## MgBe2P2 in #164
CHGNet 0.3.0 (machine-learned potential) results
bulk modulus K: 16 GPa

## MgCl2 in #136, -1% biaxial strain parallel to (001)
DFT-PBE results
a: 5.954 angstrom
lattice constant c: 3.761 angstrom
D_calc: 2.372 g cm⁻³
average nearest-neighbor distance ⟨d_NN⟩: 2.503 angstrom
shortest center-to-vertex distance in the Cl coordination polyhedron: 2.503 angstrom
longest Cl–neighbour distance in the first coordination sphere: 2.557 angstrom
measured: unstrained MgCl2 (R-3m): density 2.325 g/cm³ (298 K)

## Pd3AlPb2Cl2 in Imm2
DFT (LDA) results
remark: doubtful: the k-mesh, or the interpolation on it, may be too coarse
electronic density of states near the Fermi level (within about 0.2 eV): 0.339 states/eV per atom

## Ga2O3 in #160
DFT (LDA) results
enthalpy of formation: -2.08 eV/atom
measured: Ga2O3 (C2/m): formation enthalpy -1089 kJ/mol (298.15 K)

## LiAgSiO3 in #25
DFT-PBE results
enthalpy of formation: -1.84 eV/atom

## Ti2Sn in #194, under 5 GPa
revPBE results
remark: doubtful
electronic density of states near the Fermi level (within about 0.2 eV): 0.489 states/eV per atom

## Ba3ZnP2Te in P4/mmm
HSE06@PBE results
calculated E_g (direct): 1.357 eV

## Fe in #225
DFT-PBE results
remark: doubtful
electronic density of states near the Fermi level (within about 0.2 eV): 1.645 states/eV per atom
average electron speed at the Fermi level: 3.691 10⁵ m/s

## SnZnSe2, nanosheet
PBE0@PBE results
remark: doubtful
ionization potential: 7.02 eV

## Li2RbBiI6 in #225
DFT-PBEsol results
D_calc: 3.433 g cm⁻³
average nearest-neighbor distance ⟨d_NN⟩: 3.354 angstrom
a: 12.74 angstrom
avg. NN distance at the Li site (12 neighbors): 4.508 angstrom

## Ge2Mn2O5 in #164
rev-vdW-DF2 results
D_calc: 5.271 g cm⁻³
average nearest-neighbor distance ⟨d_NN⟩: 2.040 angstrom
a: 2.869 angstrom
lattice constant c: 14.81 angstrom
avg. NN distance at the Mn site (6 neighbors): 1.920 angstrom

## CuAu-ordered GaP0.5As0.5 in #115
GW (G₀W₀@PBE) results
calculated bandgap energy: 1.65 eV
measured: GaP0.5As0.5 (alloy, F-43m): band gap 2.0 eV (300 K)

## K2PdC2 in #164, -2.25% biaxial strain parallel to (10-10)
DFT-PBE results
remark: doubtful
CBM effective mass: 0.35 m_e

## EuYN2 in #187, under 5 GPa
PW91+U results
largest local spin magnetic moment μ_spin: 5.952 Bohr magnetons

## BaSrHgAs2 in #156, [1-100] axis strained by +4.5%, remaining dimensions unchanged
DFT-PBEsol results
elastic strain energy: 11.91 meV atom⁻¹
uniaxial tensile stress (negative in compression): 2.755 GPa

## CoCuAl2 in #123, under 8 GPa
EAM (force field) results
mean atomic volume: 12.6 A^3/atom

## Ta5FeBi3 in P63/mcm
DFT-PBE results
enthalpy of formation: 0.50 eV/atom

## NbSiAs in #129
AM05 results
min. optical phonon freq. at Γ (imag. as negative): 108.8 1/cm

## spinel Hf3N4
DFT-PBE results
ν_H: 0.307
longitudinal sound velocity v_l (polycrystalline): 5.709 km/s
shear sound speed (polycrystalline): 3.015 km/s
Debye temperature (elastic): 422.4 K

## SiO2 in #46
PET-OMat-S (machine-learned potential) results
mean atomic volume: 18.4 A^3/atom
measured: SiO2 (P3121): volume 12.62 Å³/atom (diffraction)

## ordered Si0.5Ge0.5 in #51, -3% biaxial strain parallel to (010)
Tersoff (force field) results
mean atomic volume: 20.3 A^3/atom

## willemite-II Si3N4, +1% biaxial strain parallel to (001)
DFT-PBEsol results
remark: without LO-TO splitting
ω_max(Γ): 911 1/cm
measured: unstrained Si3N4 (P63/m): highest zone-centre phonon 1047 cm⁻¹ (Raman)

## GaAlInP3 in Cm
PET-OMAD-S+D3(BJ) (machine-learned potential) results
enthalpy of formation: -0.33 eV/atom

## ZrGeO4 in P-4m2, at 12 GPa
GLLB-SC results
calculated bandgap energy: 3.17 eV